Simulation summary

| Formula | Symmetry | Theory | Remark | Result | experiment |
|---|---|---|---|---|---|
| La3SnTe2 | C2/c | r²SCAN+rVV10 | - | plasma frequency ωp 3.08 eV; root mean square (RMS) electron velocity on the Fermi surface 5.82 ×10⁵ m/s; ρ0 × λ 30.7 ×10⁻¹⁶ Ω m²; minimum unscreened plasma frequency 2.92 eV; ωp,max 3.20 eV; resistivity–mean free path product along the best axis 28.6 ×10⁻¹⁶ Ω m² | - |
| NaZrS2 | R-3m | r²SCAN | - | DOS at EF 0.37 per eV per atom | - |
| Tl2U3SbO12 | C2/m | r²SCAN+U | - | electron effective mass along the b axis 14 m₀; electron effective mass me* at 6° from c 46 m₀ | - |
| Y2In3PaTe6 | C2/m | r²SCAN+rVV10 | - | nearest-neighbour bond length d(Y–Te) 3.09 Å; nearest-neighbour bond length d(Pa–Te) 3.13 Å; nearest-neighbour bond length d(In–Te) 3.35 Å | - |
| Tl2CeSe2Cl2 | I4/mmm | r²SCAN+rVV10 | - | energy above the ground-state hull 139 meV/atom; cohesive energy per atom 3.84 eV/atom; calculated density 5.37 g/cm³; E_form (SOC) -1.352 eV/atom | - |
| ScNi2Al5 | Immm | r²SCAN | - | nearest-neighbour bond length d(Ni–Al) 2.31 Å; nearest-neighbour bond length d(Sc–Ni) 2.96 Å | - |
| HfZr3Se6 | C2/m | r²SCAN | - | DOS at EF 0.49 per eV per atom | - |
| PdAu3Al | C2/m | r²SCAN | metallic, and in good metals electrons carry most of the heat | ratio of bulk to shear moduli (K/G) 4.43; P-wave velocity VP 3.58 km s⁻¹; transverse sound velocity 1.49 km s⁻¹; vm 1.69 km s⁻¹; θ_Debye 198 K; theoretical minimum κL 0.57 W m-1 K-1 | - |
| ZnGaSb2 | I-42d | r²SCAN+rVV10 | - | average Bader charge of Zn 0.25 e; average Bader charge of Ga 0.31 e; average Bader charge of Sb -0.28 e | - |
| SrCoNi2 | R-3m | r²SCAN | - | spectral width of the indefinite-permittivity range 0.00 eV; ⟨ε2^inter⟩ (800–2500 nm) 21 | - |
| Sr2FeO3S | P4/nmm | HSE06 | - | computed band gap Eg 0.0 eV | - |
| Sr2CoFeO6 | I4/mmm | r²SCAN+U | - | saturation magnetization 0.72 T; electron spin polarisation at εF 65 % | SrFe0.5Co0.5O3 (alloy, Pm-3m): saturation moment per atom 0.6 μB |
| Na2Ga2Te3Se | C2 | r²SCAN+rVV10 | - | heat of formation -0.8 eV/atom | - |
| Ir5Zn2GaB2 | P4/mbm | r²SCAN | - | stiffness coefficient c11 383 GPa; stiffness coefficient c12 199 GPa; stiffness coefficient c13 162 GPa; stiffness coefficient c33 503 GPa; stiffness coefficient c44 94.6 GPa; stiffness coefficient c66 107 GPa | - |
| V4Mo3Al | P4/mmm | r²SCAN | - | imaginary part of the interband dielectric function at 3 eV 25; imaginary part of the interband dielectric function at 5 eV 13 | - |
| Sr2AlSbS5 | Cmc21 | r²SCAN | - | main component Vzz of the EFG tensor at Al -1.19 ×10²¹ V/m²; η of the EFG at Al 0.44; Al NQCC (absolute value) 4.23 MHz; highest nuclear quadrupole resonance frequency of aluminum 1.23 MHz; main component Vzz of the EFG tensor at Sb -17.5 ×10²¹ V/m²; η of the EFG at Sb 0.06 | - |
| Y2CoPdGe4 | Amm2 | r²SCAN | - | stiffness coefficient c11 164 GPa; stiffness coefficient c12 65.0 GPa; stiffness coefficient c13 106 GPa; stiffness coefficient c22 158 GPa; stiffness coefficient c23 85.9 GPa; stiffness coefficient c33 177 GPa | - |
| TlCuInF6 | Imma | r²SCAN+U | - | net magnetic moment μ 0.0 Bohr magnetons per atom | - |
| Pa(BH4)3 | Fm-3c | r²SCAN | - | energy above the ground-state hull 26 meV/atom; cohesive energy per atom 3.51 eV/atom; calculated density 2.45 g/cm³; E_form (SOC) -0.193 eV/atom | - |
| La2Ni4AgSi3 | P-4m2 | r²SCAN | - | heat of formation -0.6 eV/atom | - |
| K2CaMgSb2 | P-4m2 | r²SCAN+rVV10 shifted to the HSE06 gap | - | long-wavelength limit of the optical refractive index n∞ 2.60; electronic dielectric constant 6.76; n(589 nm) 3.13; long-wavelength Δn 0.040; Δn at 589 nm 0.110; direct-transition absorption onset at α = 1 × 10⁴ cm⁻¹ 2.05 eV | - |
| KLiBaH4 | Cmcm | r²SCAN | - | per-atom electron population of the occupied K(3p) states 6.0; barycentre of the filled part of the K 3p band referenced to the valence band edge Ev -13.05 eV; per-atom electron population of the occupied Ba(5p) states 6.0; barycentre of the filled part of the Ba 5p band referenced to the valence band edge Ev -11.93 eV; per-atom electron population of the occupied H(1s) states 1.6; barycentre of the filled part of the H 1s band referenced to the valence band edge Ev -1.29 eV | - |
| Li2HfN2 | P-3m1 | r²SCAN | - | per-atom electron population of the occupied Hf(5d) states 2.1; barycentre of the filled part of the Hf 5d band referenced to the valence band edge Ev -3.09 eV; per-atom electron population of the occupied N(2p) states 4.5; barycentre of the filled part of the N 2p band referenced to the valence band edge Ev -2.37 eV | - |
| Ra2CdAs2 | Cmc2_1 | HSE06 | - | computed band gap Eg 0.7 eV | - |